Simulation summary

DFT-HSE06 gives NpSi₃ in P4/mmm, tetragonal (+2.4% biaxial (001) strain at constant perpendicular cell length) a calculated VBM–CBM gap of 0.00 eV. DFT (LDA) predicts that Mg₃Hg₄Se₂Te₅ in R3m, rhombohedral (uniaxial strain ∥ [0001]: +1.6%, transverse dimensions constant) has a calculated VBM–CBM gap of 0.00 eV. rSCAN gives LiO in Cmce, orthorhombic a calculated VBM–CBM gap of 3.71 eV. Experimentally, LiO (P63/mmc) has an optical gap of 3.0 eV (powder, 295 K, UV/Vis diffuse reflectance). B1WC gives C₃H₂₀N₄Te₁₀ in Fmm2, orthorhombic a calculated VBM–CBM gap of 1.31 eV. r²SCAN+rVV10 predicts that IrPtAg₃Al₅ in P4mm, tetragonal has a calculated VBM–CBM gap of 0.00 eV. DFT-r2SCAN predicts that Sc₃RhCo₂ in I4/mmm, tetragonal (under 3 GPa pressure) has a calculated VBM–CBM gap of 0.00 eV. DFT-r2SCAN predicts that SnBi₄S₇ in Cm, monoclinic (uniaxial strain ∥ [100]: -1.5%) has a calculated VBM–CBM gap of 0.60 eV. MGGAC predicts that stannite Cu₂CdSiTe₄ (+2.4% equibiaxial strain in (110)) has a calculated VBM–CBM gap of 0.94 eV. DFT-HSE06 predicts that orthorhombic perovskite KNbO₃ (under 2.5 GPa pressure) has a calculated VBM–CBM gap of 3.46 eV. DFT-HSE06 predicts that SnGe₄S₃Te₂ in R3m, rhombohedral (+1.6% equibiaxial strain in (0001)) has a calculated VBM–CBM gap of 0.82 eV. HSE12 gives LiSn2Cl5 in P1 (+3% biaxial strain in the (001) plane) a calculated VBM–CBM gap of 3.42 eV. DFT-HSE06 predicts that Pd₃Zn in Cmmm, orthorhombic (cell parameters taken from Pd₃Au) has a calculated VBM–CBM gap of 0.00 eV. PBEsol+DMFT predicts that LaNiSb in P63/mmc (+3.6% biaxial strain in the (10-10) plane) has a calculated VBM–CBM gap of 0.00 eV. r²SCANh gives In₅NPSb₃ in Cm, monoclinic (remark: doubtful) a calculated VBM–CBM gap of 0.17 eV. DFT-HSE06 gives Mg₆TiO₈ in Fm-3m, cubic (uniaxial strain ∥ [001]: +1%) a calculated VBM–CBM gap of 5.53 eV. HISS gives HgI₂ in R-3m, rhombohedral a calculated VBM–CBM gap of 2.15 eV. As measured, HgI2 (tetragonal (red), P42/nmc) has a band gap of 2.1 eV (single crystal).